Calculated properties

Calculations on V5Ga2C3 [R-3m] with r2SCAN yield an energy of formation of -0.60 eV per atom.
Calculations on TaSiAs [P4/nmm, #129] with PBEsol yield an energy of formation of -0.59 eV per atom.
With HSE06, we obtain for Cu2BeSnS4 [I-42m] an energy of formation of -0.62 eV per atom.
Calculations on Fe₂CuNa₃O₆ [C2/m, #12] with r²SCAN+U yield an energy of formation of -1.56 eV per atom.
With r2SCAN, we obtain for Nb₄SrO₁₀ [P1, #1] an energy of formation of -2.87 eV per atom.
Experiment gives NaSCN (Pnma) a formation enthalpy of -41.73 kcal/mol, or -0.4524 eV/atom (thiocyanate, 298 K). With r2SCAN, we obtain for NaSCN [Pnma] an energy of formation of -0.45 eV per atom.
Calculations on InTh₂ [I4/mcm, #140] with r2SCAN yield an energy of formation of -0.28 eV per atom.
Calculations on Ti₄CuSe₈ [F4̄3m, #216] with r²SCAN+rVV10 yield an energy of formation of -1.20 eV per atom.
With r²SCAN+rVV10, we obtain for YCa₃Se₄ [Cmmm, #65] an energy of formation of -2.25 eV per atom.
Calculations on La3ErO6 [R-3] with r2SCAN yield an energy of formation of -3.75 eV per atom.
With r2SCAN, we obtain for Ca2ZnO3 [Cmc21] an energy of formation of -2.59 eV per atom.
With r2SCAN, we obtain for lithium tin trichloride [R3c, #161] an energy of formation of -1.51 eV per atom.
With HSE06, we obtain for C₄N₆ [Cmce, #64] an energy of formation of 0.73 eV per atom.
With r²SCANh, we obtain for dolomite-type MgSnB₂O₆ an energy of formation of -2.53 eV per atom.
Calculations on Al₆Cu₆Tb [Immm, #71] with r2SCAN yield an energy of formation of -0.39 eV per atom.
Calculations on Pd₂Ca₂Ge [Fdd2, #43] with r2SCAN yield an energy of formation of -0.82 eV per atom.
When Zn(N3)2 (phase not stated) is measured, the formation enthalpy is 50.8 kcal/mol. With r2SCAN, we obtain for zinc azide [C2, #5] an energy of formation of 0.40 eV per atom.
Calculations on Ir₃Ge₅ [P2₁/c, #14] with r2SCAN yield an energy of formation of -0.29 eV per atom.
With HSEsol, we obtain for indium diiodide [Pnna, #52] an energy of formation of -0.57 eV per atom.
With HSE06, we obtain for In₂Ba₃O₅F₂ [I4/mmm, #139] an energy of formation of -2.58 eV per atom.
With r²SCAN+U, we obtain for TiNiTeO₆ [P3̄1c, #163] an energy of formation of -1.86 eV per atom.
Calculations on AgAlSeS [Cc] with r²SCAN+rVV10 yield an energy of formation of -0.80 eV per atom.
With r2SCAN, we obtain for Ag4TeSe2 [C2/m] an energy of formation of -0.05 eV per atom.
With r2SCAN, we obtain for Cu2ZnSiSe2S2 [C2] an energy of formation of -0.58 eV per atom.
In the lab, SrCO3 (Pnma) shows a formation enthalpy of -1220.1 kJ/mol, or -2.5291 eV/atom (298 K). Calculations on strontianite (strontium carbonate) [Pnma, #62] with HSE06 yield an energy of formation of -2.37 eV per atom.
Calculations on HgZnBe2Se4 [I-42m] with r²SCAN+rVV10 yield an energy of formation of -0.68 eV per atom.
With r2SCAN, we obtain for ordered Hf₀.₂₅Ti₀.₇₅N [Pm3̄m, #221] an energy of formation of -1.91 eV per atom.
Experimentally, SnSb2Te4 (R-3m) has a formation enthalpy of -143.6 kJ/mol (powder, 298 K, EMF of concentration cells). With vdW-DF-cx, we obtain for SnSb₂Te₄ [R3̄m, #166] an energy of formation of -0.16 eV per atom.
With r²SCAN+rVV10, we obtain for La₂OSe₂ [P2₁/c, #14] an energy of formation of -2.90 eV per atom.
Calculations on Mn₅Sr₅O₁₃ [P4/m, #83] with r2SCAN yield an energy of formation of -2.64 eV per atom.
With r2SCAN, we obtain for FeGa [Pm-3m] (no spin) an energy of formation of 0.23 eV per atom.
Calculations on 9R-BaGeO3 [R-3m] with HSE06 yield an energy of formation of -2.25 eV per atom.